Simulation summary

Q: What does MS0 give for the (11-20) face of zirconium carbide Zr2C (R-3m) (8.3 Å thick layer)?
A: The work function Φ is 2.97 eV.

Q: What does LAK give for Ir replacing Ti (12-fold site) in titanium selenide Ti5Se4 (I4/m) (substitution level 1/15)?
A: The density of states within about 0.4 eV of the Fermi energy is 0.721 states/eV per atom.

Q: What does PET-OMAD-S+D3(BJ) (machine-learned potential) give for Cd8TeSe4S3 (P3m1)?
A: The elastic constant C44 is 12.25 GPa, the highest Γ-point phonon frequency of the simulation cell is 288.6 cm⁻¹, the energy of mixing ΔE_mix (reference states: Cd2SeS and Cd2TeSe, both in space group P3m1) is 0.981 meV atom⁻¹, the Poisson's ratio from the Hill-averaged bulk and shear moduli is 0.388, the vL (polycrystal) is 3.673 km/s and the speed of sound (shear waves, polycrystal) is 1.574 km/s.

Q: What does DD-r²SCANH give for the scandium indium nitride Sc2InN3 (P4/mmm)?
A: The computed maximum gap around the Fermi energy is 1.360 eV and the computed highest occupied to lowest unoccupied eigenvalue gap is 1.360 eV.

Task: estimate the PBEsol result for the (001) face of Mn2CuAs2O8 (P-1) (18.5 Å thick layer).
Answer: work function Φ 5.43 eV

Q: What does r2SCAN give for the (100) face of lanthanum iridium tin antimonide LaIr2SnSb (P4/nmm) (4.4 Å thick layer)?
A: The work function Φ is 3.80 eV.

Task: estimate the r2SCAN result for a neutral In-site vacancy in indium gallium aluminum antimonide InGa2AlSb4 (P-42m) (32-atom cell, chemical potentials of the pure elements).
Answer: ΔEf 2.82 eV

Q: What does HSE06 give for Pb replacing Ti in Cu3Au-type TiPt3 (substitution level 1/8) (remark: doubtful)?
A: The density of states within about 0.4 eV of the Fermi energy is 0.285 states/eV per atom.

Q: What does WC give for the (100) face of HfSnSe2Te2 (C2/m) (6.2 Å thick layer)?
A: The work function Φ is 5.62 eV.

Q: What does PET-OMat-S (machine-learned potential) give for the (11-20) face of Cu4Al3 intermetallic (R3m) (4.1 Å thick layer)?
A: The specific surface energy is 1.30 J/m².

Task: estimate the HSE06 result for Ca replacing Cu (site 1 of 2) in copper niobium oxide Cu3Nb2O8 (P-1) (substitution level 1/6) (remark: not the ground state; doubtful).
Answer: computed maximum gap around the Fermi energy 2.969 eV
Experiment gives Cu3Nb2O8 (P-1) a band gap of 2.5 eV (film, 145 nm, 295 K, UV-vis absorption edge).

Task: estimate the r2SCAN result for a neutral Pt-on-Mo antisite (site 3 of 5) in WMo5Ir4Pt2 (Pmm2) (48-atom cell).
Answer: mean radial displacement of the defect's first coordination shell (positive outward) 0.002 Å and maximum host-atom displacement 0.034 Å

Task: estimate the HSEsol result for the (110) surface of Fe6CoPt2Ni (P4mm) (5.8 Å film).
Answer: computed bandgap 0.00 eV

Task: estimate the HISS result for the (010) surface of ScInAl2N4 (C2/m) (6.1 Å film).
Answer: electron affinity 3.04 eV

Q: What does BEEF-vdW give for Mo replacing In in Ni3In intermetallic (P63/mmc) (substitution level 1/6)?
A: The density of states within about 0.4 eV of the Fermi energy is 1.099 states/eV per atom, the net μ_spin per cell is 0.001 μB and the largest local spin magnetic moment μ_spin is 0.000 μB.

Q: What does rev-vdW-DF2 give for Sn replacing Hf in hafnium boride HfB2 (P-3m1) (substitution level 1/18) (remark: doubtful: it includes the strain energy of another functional's geometry)?
A: The ΔE_sub is 7.10 eV.

Task: estimate the HSE06 result for a neutral Se vacancy (next to 1 Cu and 3 In) in CuBiIn4Se8 (R3m) (28-atom cell, from the pure elements) (remark: doubtful: it includes the strain energy of another functional's geometry).
Answer: ΔEf 1.65 eV

Task: estimate the LDA result for CaAuAgIn intermetallic (F-43m).
Answer: density of states within about 0.2 eV of the Fermi energy 0.400 states/eV per atom and Fermi-surface average of vF 8.731 10⁵ m/s

Task: estimate the HISS result for the (100) face of Ag2CuSbSe4 (I-42m) (5.7 Å thick layer) (remark: doubtful: it includes the strain energy of another functional's geometry).
Answer: specific surface energy 0.52 J/m²

Q: What does r2SCAN give for the (11-20) face of C40 TaSi2 (5.6 Å thick layer)?
A: The specific surface energy is 2.43 J/m².

Task: estimate the r2SCAN result for Fe substituting for Mn in TiVCrMn (P4mm) (1 in 8).
Answer: lattice parameter a 2.917 Å, cell length c 5.915 Å, average of the 14 shortest interatomic distances from the doping site 2.697 Å and change in average atomic volume -0.153 %

Task: estimate the r²SCAN+SOC result for a neutral Sn vacancy (site 1 of 3) in Ca2RhIr3Sn4 (P-4m2) (30-atom cell, from the pure elements) (remark: doubtful: it includes the strain energy of another functional's geometry).
Answer: ΔEf 2.53 eV

Task: estimate the SevenNet-0 (machine-learned potential) result for the sodium titanium nickel sulfide Na2TiNi2S4 (C2/m).
Answer: shear modulus (VRH average) 15.65 GPa, E_Hill 42.35 GPa, Poisson's ratio from the Hill-averaged bulk and shear moduli 0.353, vL (polycrystal) 4.306 km/s, speed of sound (shear waves, polycrystal) 2.053 km/s and Debye temperature from elastic constants 268.1 K

Task: estimate the LDA result for the (0001) face of ilmenite ZnSnO3 (4.7 Å thick layer) (remark: doubtful: it includes the strain energy of another functional's geometry).
Answer: specific surface energy 0.59 J/m²